DFT results

crystal  symmetry  system  method  remark  result  experiment
Ba4MgZnAs4  I222  -  HSE06@PBE  doubtful: the step to a band edge, which was taken from another method's bands, may not hold here  calculated lowest direct band-gap energy E_dir 1.375 eV  -
TlLuS2  R-3m  +1% uniaxial strain along [0001]  PBEsol  -  average volume per atom 24.1 A^3/atom  -
wurtzite AlN  P63mc  -0.75% biaxial strain in the (0001) plane  PET-MAD-S 1.6 (machine-learned potential)  -  average volume per atom 10.3 A^3/atom  unstrained AlN (P63mc): volume = 10.43 Å³/atom (diffraction)
RbAu5  No. 191  under +5.4% shear between [1-100] and [11-20]  LDA  -  DOS near EF (about ±0.2 eV) 0.211 states/eV per atom; E_strained − E_unstrained 6.985 meV per atom; shear stress 1.904 GPa  -
chalcopyrite AgInSe2  I-42d  -  PBE+D4  -  average volume per atom 28.0 A^3/atom  volume = 27.00 Å³/atom (diffraction)
ordered In0.5GaAl0.5O3  No. 146  -  PBEsol  doubtful  reciprocal of the direction-averaged inverse hole effective mass 1.601 m0  -
HfZrO4  P21/m  -1% uniaxial strain along [100]  PBEsol  -  average volume per atom 10.9 A^3/atom  -
ordered Al1.5Ga0.5O3  No. 146  -  LDA  -  average volume per atom 8.6 A^3/atom  -
Fe2Co3Ni3  No. 115  +1% (001) biaxial strain  LDA  -  average volume per atom 10.3 A^3/atom  -
ordered Sn0.25Ge0.375Si0.375  No. 156  -  RPBE  -  heat of formation 0.12 eV/atom  -
RbLiH2  P4/mmm  -  TPSS  -  average electron effective mass 0.59 m0  -
Mn3FeCo12  No. 123  -  MEAM (force field)  without LO-TO splitting  highest phonon wavenumber at q = 0 (without LO–TO splitting) 275 cm⁻¹  -
NbMo3S7Se  No. 6  -1.5% (001) biaxial strain  r2SCAN+D3(BJ)  -  DOS near EF (about ±0.4 eV) 0.285 states/eV per atom; E_strained − E_unstrained 7.637 meV per atom; half-trace of the in-plane stress tensor (compression negative) -4.250 GPa  -
ZrSiO4  No. 18  same cell size and shape as GeSiO4  PBEsol  -  average electron effective mass 0.87 m0  -
Ti3AlC  Pm-3m  -  PBE  -  DOS near EF (about ±0.2 eV) 0.605 states/eV per atom  -
Cr3O  No. 163  -  PBEsol  -  DOS near EF (about ±0.4 eV) 1.119 states/eV per atom  -
ordered PbTi0.5Zr0.5O3  No. 123  -  PBEsol  -  average electron effective mass 0.27 m0  -
ordered InGa0.5Al0.5Se3  No. 8  -  MACE-MPA-0 (machine-learned potential)  -  average volume per atom 29.6 A^3/atom  -
h-BN  -  +0.5% (0001) biaxial strain  r2SCAN+rVV10  -  average volume per atom 8.9 A^3/atom  unstrained BN (P63/mmc): volume = 9.04 Å³/atom (diffraction)
hexagonal-diamond Ge  P63/mmc  -1.2% biaxial strain in the (0001) plane  PET-MAD-S 1.6 (machine-learned potential)  -  average volume per atom 22.6 A^3/atom  unstrained Ge (Fd-3m): volume = 22.64 Å³/atom (298 K, diffraction)
FePt  No. 221  same cell size and shape as FeCo  PBE  -  DOS near EF (about ±0.2 eV) 1.304 states/eV per atom; mean carrier speed at the Fermi energy 3.811 10⁵ m/s; spin polarisation in the vicinity of the Fermi level -42.25 %; maximum site-projected spin moment 2.441 μB  unstrained FePt (CuAuI type, P4/mmm): ordered moment = 2.8 μB (for Fe, 300 K, atomically ordered)
NaTa3O8  No. 59  -  SevenNet-0+D3(BJ) (machine-learned potential)  -  lowest Γ-point phonon frequency excluding acoustic modes (imaginary reported as negative) 52.53 cm⁻¹  -
CaTiSiO5  C2/c  +1.5% biaxial strain in the (100) plane  rigid-ion Morse (force field)  -  average volume per atom 11.9 A^3/atom  unstrained CaTiSiO5 (C2/c): volume = 11.43 Å³/atom (diffraction)
Mg2SiGeO6  Cm  -  GW (G0W0@PBE)  -  calculated lowest direct band-gap energy E_dir 6.482 eV  -
PbTe  No. 221  -  MACE-MPA-0 (machine-learned potential)  -  average volume per atom 32.0 A^3/atom  PbTe (Fm-3m): volume = 29.18 Å³/atom (diffraction)
Sr2ZrRuO6  No. 87  -  MACE-MPA-0 (machine-learned potential)  -  average volume per atom 13.5 A^3/atom  -
MnZnO2  No. 26  -  SCAN  doubtful: it includes the strain energy of another functional's geometry  heat of formation -1.74 eV/atom  -
Ge2N2O  No. 36  uniaxial [001] strain of -1.5%  r²SCAN  -  average volume per atom 13.7 A^3/atom  unstrained Ge2N2O (Cmc21): volume = 13.68 Å³/atom (diffraction)
Fe2SbTe  No. 187  uniaxial [0001] strain of -1.6%  r²SCAN  -  net magnetic moment μ 0.84 μ_B/atom  -
Mo6PbS8 Chevrel phase  -  -3% (0001) biaxial strain  PBEsol  -  E_strained − E_unstrained 15.87 meV per atom; half-trace of the in-plane stress tensor (compression negative) -4.756 GPa  -
Mn2Fe3Co3  Pmm2  -  PBEsol  doubtful  heat of formation -0.01 eV/atom  -
alpha-WO3  No. 130  -  BLYP  doubtful  energy per atom referenced to the P21/c structure 3.77 meV per atom  -